crystal, space group, system, theory, remark, result, experimental value
Ca5PdAg4, P4/mmm, +0.5% uniaxial strain along [100], r2SCAN+SOC, -, density of states within about 0.2 eV of the Fermi energy 0.575 states/eV per atom; strain energy Es 0.124 meV atom⁻¹; uniaxial stress (tension positive) 0.201 GPa, -
monoclinic MnO4, "P2/m, No. 10", spins antiparallel between neighbouring (010) planes, r2SCAN+D3(BJ), doubtful: it includes the strain energy of another functional's geometry, energy difference ΔE with respect to the ferromagnetically initialised state 604.1 meV per Mn atom, -
Mn2CoZnC, P4/mmm, -, PET-OMat-S (machine-learned potential), -, bulk modulus B 143 GPa, -
tetragonal CuO4Sc2, "I4/mmm, No. 139", -, DFT (r2SCAN), -, density of states within about 0.2 eV of the Fermi energy 0.088 states/eV per atom; c11 397.7 GPa; c12 222.0 GPa; c13 39.53 GPa; c33 316.6 GPa; c44 -4.45 GPa, -
monoclinic C5Ge6Si5, "Cm, No. 8", -, DFT-PBEsol, -, E_form 0.47 eV per atom, -
trigonal Cd2Mg3Se6Zn, "P3m1, No. 156", -, DFT-PBEsol, -, bulk modulus B 51 GPa, -
monoclinic SSeSi, "Pm, No. 6", -, DSH, -, theoretical band gap Eg 4.27 eV, -
triclinic C8H12S4, "P-1, No. 2", external pressure of 1.5 GPa, B1WC, -, theoretical band gap Eg 2.58 eV, -
monoclinic CoNi4Pd, "C2/m, No. 12", uniaxially strained by -1.5% along [100], PBEsol+DMFT, -, largest persistent d-electron local moment in the paramagnet 1.497 μ_B; highest instantaneous on-site magnetic moment of the d electrons 1.836 μ_B; mass enhancement m*/m 2.977, -
Sn2BO3Br, P321, -, LAK, -, mean atomic volume 20.4 Å^3/atom, -
tetragonal AuGePb2Sr, "I4mm, No. 107", -, PET-OMAD-S (machine-learned potential), -, Hill shear modulus 7.03 GPa; aggregate Young's modulus Y (VRH) 20.15 GPa; c11 57.37 GPa; c12 55.40 GPa; c13 39.76 GPa; c33 69.25 GPa, -
rhombohedral Hg2Se3Te2Zn3, "R3m, No. 160", -, Stillinger-Weber (force field), -, "c44 18.18 GPa; Poisson's ratio from the Hill-averaged bulk and shear moduli 0.340; longitudinal acoustic velocity (polycrystalline average) 3.589 km/s; speed of sound (shear waves, polycrystal) 1.769 km/s; Debye temperature derived from elastic moduli 197.5 K", -
Sb4N6O, Pnnm, -, DFT-PBEsol, -, bulk modulus B 57 GPa, -
tetragonal AgPdV2, "P4/mmm, No. 123", -, hybrid DFT (HSE06), -, mean atomic volume 14.4 Å^3/atom, -
monoclinic Ge2LiP3, "Cm, No. 8", -, DFT (r2SCAN), -, E_form -0.14 eV per atom, -
hexagonal Ge4HfPd6, "P-6m2, No. 187", -, DFT-PBEsol, -, E_form -0.58 eV per atom, -
PbSn4Se5, C2/m, -, SevenNet-l3i5 (machine-learned potential), -, bulk modulus B 46 GPa, -
tetragonal Ag2CuFeO8P2, "P-4, No. 81", lattice fixed to that of Ag2FeCuAs2O8, DFT-PBEsol, doubtful, density of states within about 0.4 eV of the Fermi energy 0.234 states/eV per atom; spin polarisation near the Fermi level -85.55 %, -
orthorhombic Br2CSe4, "Pna21, No. 33", external pressure of 1 GPa, r2SCAN+D3(BJ), without LO-TO splitting, ω_max(Γ) 902 1/cm, -
rhombohedral S6Se2TiW3, "R-3m, No. 166", -, PBEsol+DMFT, -, largest persistent d-electron local moment in the paramagnet 0.111 μ_B; highest instantaneous on-site magnetic moment of the d electrons 1.502 μ_B; mass enhancement m*/m 1.031, -
MnI2, C2/m, -, r2SCAN+D3(BJ), -, theoretical band gap Eg 2.29 eV, "MnI2 (P-3m1): band gap 4.4 eV (film, 1 layer, scanning tunnelling microscopy and spectroscopy)"
orthorhombic ordered Hg0.75Zn0.25S, "Amm2, No. 38", -, SOGGA11, -, theoretical Eg^dir 0.747 eV, -
rhombohedral CrCsTe2, "R3m, No. 160", external pressure of 2 GPa, DFT-PBEsol, -, volume strain εV -4.797 %, -
monoclinic AgCu5Ni2, "C2/m, No. 12", "+3% strain along the [001] axis, no transverse cell relaxation", hybrid DFT (HSE06), -, density of states within about 0.2 eV of the Fermi energy 0.253 states/eV per atom; spin polarisation near the Fermi level -15.83 %; maximum atom-resolved spin moment 0.882 μ_B, -